First-principles data

PET-OMAD-S (machine-learned potential) predicts that YAlN2 (space group No. 166) has a min. optical phonon freq. at Γ (imag. as negative) of 160.4 1/cm.
DFT-PBEsol gives Ti5W3C4 (space group No. 160) (+1% biaxial strain in the (0001) plane, other dimensions held) a mean nearest-neighbour distance of 2.103 Å, a shortest bond length from Ti to its first coordination sphere of 2.077 Å and a longest Ti–X distance (X = first-shell neighbor) of 2.115 Å.
PW91 gives SnSi2CGe2 (space group No. 156) an average DOS within approximately ±0.2 eV of the Fermi level of 0.276 states/eV per atom.
MACE-MPA-0 (machine-learned potential) gives Ni2CuAl3 (space group Pm) (-0.75% biaxial strain in the (100) plane) an average volume per atom of 12.8 Å^3/atom.
MS2 gives Nb5MoC3B3 (space group No. 156) (at 2.5 GPa) an average DOS within approximately ±0.4 eV of the Fermi level of 0.419 states/eV per atom.
PBE+D3(BJ) predicts that NbWMo2S8 (space group P3m1) (+1.5% uniaxial strain along [1-100]) has an average lateral strain of -0.270 %.
DFT-PBE predicts that MoFe4BSi (space group Cmc21) has a total magnetic moment per atom of 0.93 μ_B/atom.
DFT-PBEsol predicts that LiScO2 (space group P41212) (remark: without LO-TO splitting) has an ω_max(Γ) of 693 1/cm.
DFT-PBEsol gives InGa3N4 (space group P3m1) an average volume per atom of 12.4 Å^3/atom.
In the lab, Sb (rhombohedral beta-phase (grey arsenic type), R-3m) shows a highest zone-centre phonon of 149.2 cm⁻¹ (Raman spectroscopy). DFT-PBEsol gives Sb (space group No. 141) (remark: without LO-TO splitting) an ω_max(Γ) of 109 1/cm.
WC predicts that Na4Cl3Br (space group I4/mmm) (+1.5% biaxial strain in the (100) plane) has a theoretical smallest valence-to-conduction band gap at the same k-point of 4.512 eV.
DFT-PBEsol gives BaPbCuO3 (space group Imm2) (at 2.5 GPa) an average DOS within approximately ±0.2 eV of the Fermi level of 0.120 states/eV per atom.
PET-MAD-S 1.6 (machine-learned potential) gives Ba3HfSn2O9 (space group No. 123) (-0.5% uniaxial strain along [110]) an average volume per atom of 14.2 Å^3/atom.
DFT-PBEsol predicts that AgInSn2 (space group P-6m2) (-3% uniaxial strain along [11-20]) has a σ (uniaxial, tension positive) of -0.407 GPa.
When unstrained InP (F-43m) is measured, the volume is 25.27 Å³/atom (diffraction). GFN1-xTB (tight binding) gives wurtzite InP (space group No. 186) (+1.5% uniaxial strain along [0001]) an average volume per atom of 26.9 Å^3/atom.
DFT-PBE predicts that Fe6PtGe (space group P4/mmm) has a total magnetic moment per atom of 1.82 μ_B/atom.
DFT (LDA) predicts that HfSi2O6 (space group No. 21) has a theoretical energy gap of 4.79 eV.
When unstrained LiF (Fm-3m) is measured, the highest zone-centre phonon is 305.2 cm⁻¹. RPBE+D3 predicts that griceite (LiF) (+1% biaxial strain in the (001) plane, other dimensions held) (remark: without LO-TO splitting) has an ω_max(Γ) of 253 1/cm.
PET-OMat-S (machine-learned potential) predicts that ThRh2Si2 (space group No. 139) (+1.2% biaxial strain in the (100) plane) has an average volume per atom of 17.5 Å^3/atom.
Experiment gives unstrained ScS (Fm-3m) a volume of 17.23 Å³/atom (diffraction). DFT-PBEsol predicts that rock-salt ScS (+3% biaxial strain in the (111) plane) has an average volume per atom of 17.5 Å^3/atom.
rSCAN gives Ag3AuCu2Sn2 (space group No. 38) (-1.5% biaxial strain in the (001) plane) an average DOS within approximately ±0.2 eV of the Fermi level of 0.254 states/eV per atom and a mean in-plane normal stress in the tension-positive convention of -1.467 GPa.
PET-OMat-S (machine-learned potential) gives MgCd2ZnTe4 (space group No. 82) (-0.5% biaxial strain in the (001) plane) an E(ε) − E(0) of 0.232 meV atom⁻¹ and a mean in-plane normal stress in the tension-positive convention of -0.212 GPa.
PBE+U gives Rb2Ni3PbF12 (space group No. 166) an enthalpy of formation of -2.49 eV per atom.
PW91 predicts that NiCu2Be (space group No. 123) has an average volume per atom of 10.7 Å^3/atom.
DFT-PBEsol gives HfWCo2Si2 (space group No. 26) an average DOS within approximately ±0.4 eV of the Fermi level of 0.530 states/eV per atom.
EAM (force field) gives WPb2 (space group P6222) (-1% biaxial strain in the (0001) plane) an E(ε) − E(0) of 3.096 meV atom⁻¹ and a mean in-plane normal stress in the tension-positive convention of -1.948 GPa.
HSEsol predicts that Cu2CoSnSe4 (space group No. 42) has a maximum local spin moment of 2.386 μ_B.
PET-OMAD-S (machine-learned potential) predicts that AlIn2N3 (space group P-3m1) has an arithmetic mean of the Voigt and Reuss shear moduli of 114.8 GPa, a VRH Young's modulus of 286.2 GPa, a C11 of 349.4 GPa, a C12 of 132.0 GPa, a C13 of 80.68 GPa and a C33 of 411.2 GPa.
DFT-r2SCAN predicts that Ba2PbTiO6 (space group No. 99) has an arithmetic mean of the Voigt and Reuss shear moduli of 77.80 GPa, a VRH Young's modulus of 193.6 GPa, a C11 of 266.2 GPa, a C12 of 82.74 GPa and a C13 of 75.33 GPa.
SCAN predicts that Ag3Cu2In (space group No. 187) (remark: doubtful) has an average DOS within approximately ±0.2 eV of the Fermi level of 0.237 states/eV per atom.
DFT-PBE predicts that Ta2NbN3 (space group No. 187) (+1.6% uniaxial strain along [1-100]) has an average volume per atom of 11.0 Å^3/atom.
PET-OMat-S (machine-learned potential) predicts that MoMnO4 (space group No. 65) has a min. optical phonon freq. at Γ (imag. as negative) of -59.95 1/cm.